Simulation summary

compound  space group  case  theory  remark  result  experiment
WMo3N4  P-3m1  neutral Mo-on-W antisite, 32-atom cell, from the pure elements  DFT-LDA  -  formation energy -0.55 eV  -
Ruddlesden-Popper Ba2ZrO4  -  -  DFT (PBEsol)  -  volume 16.6 Å³ per atom  volume 17.16 Å³/atom (diffraction)
VRuSi  F-43m  (110) surface, 8.0 Å film  DFT (PBEsol)  -  surface energy 2.10 J/m²  -
rhombohedral barium metatitanate  R3m  nitrogen replacing oxygen (NO), x_N = 16.7%  PBE+U  -  net spin moment of the cell 1 μB; largest spin moment on one atom 0.805 μB  -
CoNiGeSi  Pmc21  -  DFT (PBEsol)  -  formation energy -0.46 eV per atom  -
In2TeSe  R3m  sheet, 1 layer  PET-OMAD-S+D3(BJ) (machine-learned potential)  -  cleavage energy 0.49 J/m²  -
BiSbSeTe2  R3m  2D slab, 1 layer thick  PBE0@PBE  doubtful  ionization potential 5.56 eV  -
Hf3ZrNb4N8  P-6m2  -  DFT-LDA  -  density of states within about 0.4 eV of the Fermi level 0.363 states/eV per atom  -